{"compound": "vanadium aluminium carbide", "space_group": "P63/mmc", "system": "using the Ti2AlC cell parameters", "experiment": "unstrained V2AlC (211 MAX phase, P63/mmc): resistivity 25 μΩ cm (300 K)", "method": "PBEsol", "resistivity at 300 K [μΩ cm]": 29.1}
{"compound": "diplatinum silicide", "space_group": "I4/mmm", "system": "+1% isotropic strain within the (001) plane", "experiment": "Pt2Si (I4/mmm): resistivity 35.2 μΩ cm (film, 295 K, four-point probe)", "method": "PBEsol", "resistivity at 300 K [μΩ cm]": 4.7}
{"compound": "Mo2Ti", "space_group": "I4/mmm", "method": "PBEsol", "resistivity at 300 K [μΩ cm]": 8.4}
{"compound": "MoRu3", "space_group": "Pm-3m", "method": "PBEsol", "resistivity at 300 K [μΩ cm]": 10.5}
{"compound": "Pt", "space_group": "Fm-3m", "system": "at 5 GPa", "experiment": "Pt (Fm-3m) at ambient pressure: resistivity 10.6 μΩ cm (wire)", "method": "PBEsol", "resistivity at 300 K [μΩ cm]": 7.5}
{"compound": "MoNbTa", "space_group": "I4mm", "system": "using the TaWMo cell parameters", "method": "PBEsol", "resistivity at 300 K [μΩ cm]": 8.2}
{"compound": "CaCu5-type Cu5Y", "space_group": "P6/mmm", "method": "PBEsol", "resistivity at 300 K [μΩ cm]": 10.1}
{"compound": "Al4Cu", "space_group": "I4/mmm", "method": "PBEsol", "resistivity at 300 K [μΩ cm]": 4.7}
{"compound": "Nb2WTa", "space_group": "F-43m", "method": "r²SCAN", "resistivity at 300 K [μΩ cm]": 11.0}
{"compound": "alpha-Ta2C", "space_group": "P-3m1", "experiment": "resistivity 49 μΩ cm (293 K)", "method": "r²SCAN", "resistivity at 300 K [μΩ cm]": 14.0}
{"compound": "NbTi2CN2", "space_group": "I4/mmm", "system": "using the Ti2VCN2 cell parameters", "method": "PBEsol", "resistivity at 300 K [μΩ cm]": 10.9}
{"compound": "AuTi", "space_group": "P4/nmm", "system": "using the TiCu cell parameters", "method": "r²SCAN", "resistivity at 300 K [μΩ cm]": 9.3}
{"compound": "tantalum diarsenide", "space_group": "I4/mmm", "method": "PBEsol", "resistivity at 300 K [μΩ cm]": 13.3}
{"compound": "AlCuPt", "space_group": "P3m1", "method": "PBEsol", "resistivity at 300 K [μΩ cm]": 8.5}
{"compound": "body-centered cubic elemental lithium", "system": "-2.25% biaxial strain in (111), no Poisson relaxation", "experiment": "unstrained Li (bcc, Im-3m): resistivity 8.55 μΩ cm (273 K)", "method": "PBEsol", "remark": "doubtful: differences from other cells or methods may come from unequal k-meshes, smearings or other settings", "resistivity at 300 K [μΩ cm]": 11.7}
{"compound": "hcp osmium", "system": "+1.6% isotropic strain within the (0001) plane", "experiment": "unstrained Os (P63/mmc): resistivity 9.09 μΩ cm (273 K)", "method": "r²SCAN", "resistivity at 300 K [μΩ cm]": 8.3}
{"compound": "TaWTiRu", "space_group": "F-43m", "method": "r²SCAN", "resistivity at 300 K [μΩ cm]": 10.4}
{"compound": "ScAuGe", "space_group": "P63mc", "system": "+0.5% biaxial strain in the (0001) plane", "experiment": "unstrained ScAuGe (P63mc): resistivity 60 μΩ cm (polycrystal, 300 K)", "method": "PBEsol", "remark": "doubtful", "resistivity at 300 K [μΩ cm]": 57.3}
{"compound": "CsCl-type RuHf", "method": "r²SCAN", "resistivity at 300 K [μΩ cm]": 5.5}
{"compound": "HfTiCN", "space_group": "P3m1", "method": "PBEsol", "resistivity at 300 K [μΩ cm]": 33.0}
{"compound": "LaAl4", "space_group": "I4/mmm", "system": "on the lattice of SrAl4", "method": "PBEsol", "resistivity at 300 K [μΩ cm]": 25.8}
{"compound": "HfMoCO", "space_group": "P3m1", "method": "r²SCAN", "resistivity at 300 K [μΩ cm]": 76.5}
{"compound": "InAg", "space_group": "P-6m2", "method": "PBEsol", "resistivity at 300 K [μΩ cm]": 11.0}
{"compound": "NbHfB2", "space_group": "R-3m", "system": "using the HfNbC2 cell parameters", "method": "PBEsol", "resistivity at 300 K [μΩ cm]": 5.7}